DFT results

AM05 predicts that Li₂SiO₃ (No. 36) (uniaxial strain ε = +1.2% along [010]) has a calculated minimum direct band gap of 5.450 eV.

evGW0@r²SCAN predicts that C2H2N2S2 (Pbca) (at 3 GPa) (remark: doubtful: the cells may differ in a second way, such as a distortion that only some of them made, so their differences needn't come from the stated change) has a calculated minimum direct band gap of 4.937 eV.

vdW-DF2 predicts that scheelite LuVO₄ ([110] axis strained by +3%, remaining dimensions unchanged) has a calculated minimum direct band gap of 2.446 eV. As measured, unstrained LuVO4 (I41/amd) has a band gap of 3.76 eV (optical absorption).

HSE06+D3 predicts that SnPt₂SSe₅ (No. 156) has a calculated minimum direct band gap of 1.403 eV.

HSE06 predicts that RbAlSbH (P63mc) has a calculated minimum direct band gap of 2.491 eV, an isotropic shear modulus μ (Hill approximation) of 18.58 GPa, a Young's modulus (Voigt–Reuss–Hill average) of 45.65 GPa, an elastic tensor component C11 of 65.55 GPa, an elastic tensor component C12 of 22.78 GPa and an elastic tensor component C13 of 10.97 GPa.

SG4 gives rutile SnO₂ a calculated minimum direct band gap of 0.916 eV. In experiments on SnO2 (P42/mnm), the band gap is 3.5 eV (n-type electrode).

rMS-RPBEl predicts that Mo3S5Se (R3) has a calculated minimum direct band gap of 0.612 eV.

DD-r²SCANH predicts that Cs₂PdHg₂Cl₈ (No. 12) (lattice parameters set to Tl₂PdHg₂Cl₈ values) has a calculated minimum direct band gap of 4.492 eV.